According to r²SCAN+rVV10, the tetragonal AlZnBiSe4 (110) surface in P4/nnc, #126 has a surface formation energy of 0.40 J/m². At the HSE level, cubic Ir2CoSe4 in Fd-3m, #227 shows a theoretical electronic band gap of 1.26 eV. According to r²SCAN, orthorhombic lithium disilicate (Li2Si2O5) in Imm2, #44 has a Debye average elastic wave velocity (vm) of 3.99 km s⁻¹, a highest acoustic velocity v_max over all propagation directions of 11.17 km s⁻¹, a slowest speed of sound in any crystal direction of 1.91 km s⁻¹, a longitudinal acoustic impedance of the polycrystalline aggregate of 18.0 MRayl and a minimum lattice thermal conductivity at room temperature (Cahill model) of 1.34 W/(m K). At the r²SCAN+rVV10 level, rhombohedral LaTl3S3 in R-3, #148 shows a V/N of 30.9 Å^3/atom. According to r²SCAN, cubic GaCoNbLi in F-43m, #216 has a formation energy from the elements of -0.31 eV/atom. At the r²SCAN, with HSE06's ε∞ level, pyrochlore gadolinium stannate shows a max. Gamma-point phonon frequency (incl. LO/TO splitting) of 733 cm-1. According to GGA-PBEsol, tetragonal Nb2TaSe in P4/nmm, #129 has a net magnetic moment μ of 0.00 μB/atom. According to r²SCAN, tetragonal Al8Cu3Mn6Cr2Si10 in I4/mmm, #139 has a ρ of 5.36 g/cm^3, a decomposition energy (negative if stable) of 12 meV per atom, a cohesion energy of 4.19 eV/atom and a density of states at the Fermi level of 0.10 per eV per atom. At the Boltzmann equation in PET-OMat, on a structure that the potential relaxed and DFT didn't level, AgVO2 in R-3m (temperature: 300) shows an off-diagonal share of the lattice thermal conductivity at room temperature in an MLIP-based BTE calculation of 0.81 %, a proportion of heat-carrying phonon scattering due to 4-phonon interactions at room temperature (Peierls-Boltzmann equation, machine-learning force field) of 14.9 %, a MLIP-BTE mean free path Λ50 at 50% thermal conductivity accumulation at room temperature of 36.1 nm, a 300 K lattice thermal conductivity (LTC) along a from the Peierls–Boltzmann equation using a machine-learned potential of 19.08 W/(m K), a lattice thermal conductivity along the b axis at room temperature from the Boltzmann transport equation with a machine-learning potential of 19.08 W/(m K) and a c-axis lattice thermal conductivity at room temperature from the Boltzmann transport equation with a machine-learned potential of 26.87 W/(m K). According to HSE, fischesserite (AuAg3Se2) has a formation energy from the elements of -0.17 eV/atom. In experiments on AuAg3Se2 (I4132), the formation enthalpy is -77.17 kJ/mol (powder, 298.15 K, EMF of solid-state galvanic cells). According to Boltzmann equation in r²SCAN, orthorhombic IrCrMgS4 in Imma, #74 (temperature: 300) has a r2SCAN Boltzmann-equation mean phonon linewidth relative to frequency at room temperature of 0.45 % and a coherence fraction κC/(κP + κC) at room temperature from r2SCAN BTE calculations of 0.72 %. According to r²SCAN+rVV10, Cd2SiTe2Se2 in C2 has a ρ of 5.42 g/cm^3, a decomposition energy (negative if stable) of 48 meV per atom and a cohesion energy of 3.02 eV/atom.